Computed values

We ran DFT (r2SCAN) on Ca3BSbO3 (P63/mmc, No. 194) (remark: without LO-TO splitting) and found that its maximum zone-center phonon frequency (no LO-TO splitting) is 1275 cm⁻¹.
When Bi2AlO4F (C2/m, No. 12) is calculated with DFT (r2SCAN) (remark: without LO-TO splitting), the maximum zone-center phonon frequency (no LO-TO splitting) is 688 cm⁻¹.
When SrGaH5 (F-43m, No. 216) (at the lattice parameters of BaGaH5) is calculated with DFT (PBEsol) (remark: without LO-TO splitting), the maximum zone-center phonon frequency (no LO-TO splitting) is 1748 cm⁻¹.
When Pb4ZnS5 (I-4m2, No. 119) is calculated with DFT (r2SCAN) (remark: without LO-TO splitting), the maximum zone-center phonon frequency (no LO-TO splitting) is 261 cm⁻¹.
When HfGaAl2 (I4/mmm, No. 139) is calculated with DFT (PBEsol) (remark: without LO-TO splitting), the maximum zone-center phonon frequency (no LO-TO splitting) is 315 cm⁻¹.
We ran PET-OMAD-S (machine-learned potential) on Sn5C3 (R3m) (remark: without LO-TO splitting) and found that its maximum zone-center phonon frequency (no LO-TO splitting) is 1036 cm⁻¹.
We ran GFN1-xTB (tight binding) on Nb2S (P4/nmm) (+3% uniaxial strain along [110]) (remark: doubtful: it relaxed to a cell whose proportions differ from the given one's by over 8%; without LO-TO splitting) and found that its maximum zone-center phonon frequency (no LO-TO splitting) is 247 cm⁻¹.
We ran r2SCAN+D3(BJ) on MoTaS2Se2 (P-6m2) (remark: without LO-TO splitting) and found that its maximum zone-center phonon frequency (no LO-TO splitting) is 401 cm⁻¹.
When Ba2La4SO7 (R3m, No. 160) (+1.5% equibiaxial strain in (0001)) is calculated with hybrid DFT (HSE06) (remark: without LO-TO splitting), the maximum zone-center phonon frequency (no LO-TO splitting) is 457 cm⁻¹.
When CuGeSiP3 (Cm, No. 8) is calculated with PET-OMAD-S (machine-learned potential) (remark: without LO-TO splitting), the maximum zone-center phonon frequency (no LO-TO splitting) is 488 cm⁻¹.
When Sr2AgMg (Amm2) is calculated with DFT (PBEsol) (remark: without LO-TO splitting), the maximum zone-center phonon frequency (no LO-TO splitting) is 209 cm⁻¹.
We ran DFT (r2SCAN) on Al4AsSb3 (P3m1, No. 156) (remark: without LO-TO splitting) and found that its maximum zone-center phonon frequency (no LO-TO splitting) is 359 cm⁻¹.
When Rb2Ga2SiGe (P-6m2, No. 187) ((0001)-plane biaxial strain: +3%, cell clamped out of plane) is calculated with hybrid DFT (HSE06) (remark: without LO-TO splitting), the maximum zone-center phonon frequency (no LO-TO splitting) is 316 cm⁻¹.
We ran hybrid DFT (HSE06) on HfZrMoIr (P4mm, No. 99) (remark: without LO-TO splitting) and found that its maximum zone-center phonon frequency (no LO-TO splitting) is 223 cm⁻¹.
When V2PtS4Se2 (C2/m) is calculated with r2SCAN+D3(BJ) (remark: without LO-TO splitting), the maximum zone-center phonon frequency (no LO-TO splitting) is 410 cm⁻¹.
When ZrAuCd2 (P4/mmm, No. 123) is calculated with DFT (PBEsol) (remark: without LO-TO splitting), the maximum zone-center phonon frequency (no LO-TO splitting) is 192 cm⁻¹.
We ran PET-OMat-S (machine-learned potential) on YFe2P2 (I4/mmm) (on the lattice of YRu2P2) (remark: without LO-TO splitting) and found that its maximum zone-center phonon frequency (no LO-TO splitting) is 322 cm⁻¹.
When Mn2RhIn (F-43m) is calculated with PET-OMat-S (machine-learned potential) (remark: not the ground state; without LO-TO splitting), the maximum zone-center phonon frequency (no LO-TO splitting) is 214 cm⁻¹.
We ran DFT (r2SCAN) on MgO (under +4.5% shear between [001] and [110]) (remark: without LO-TO splitting) and found that its maximum zone-center phonon frequency (no LO-TO splitting) is 399 cm⁻¹. As measured, unstrained MgO (rocksalt, Fm-3m) has a highest zone-centre phonon of 396 cm⁻¹ (single crystal, 300 K, infrared spectroscopic ellipsometry).
We ran r2SCAN+D3(BJ) on AlFBrI (R3m, No. 160) (remark: without LO-TO splitting) and found that its maximum zone-center phonon frequency (no LO-TO splitting) is 375 cm⁻¹.
We ran r2SCAN+D3(BJ) on CuC2N3 (Cmcm, No. 63) (remark: without LO-TO splitting) and found that its maximum zone-center phonon frequency (no LO-TO splitting) is 2404 cm⁻¹. As measured, it has a highest zone-centre phonon of 2294 cm⁻¹ (powder, Raman and infrared spectroscopy).
We ran SevenNet-l3i5 (machine-learned potential) on VNbCN (R-3m) (remark: without LO-TO splitting) and found that its maximum zone-center phonon frequency (no LO-TO splitting) is 678 cm⁻¹.
We ran DFT (r2SCAN) on WAlS4 (Cmmm, No. 65) (under +5.4% shear between [100] and [001]) (remark: without LO-TO splitting) and found that its maximum zone-center phonon frequency (no LO-TO splitting) is 471 cm⁻¹.
We ran PET-MAD-S 1.6 (machine-learned potential) on ZrNbRuC (P-6m2) (remark: without LO-TO splitting) and found that its maximum zone-center phonon frequency (no LO-TO splitting) is 557 cm⁻¹.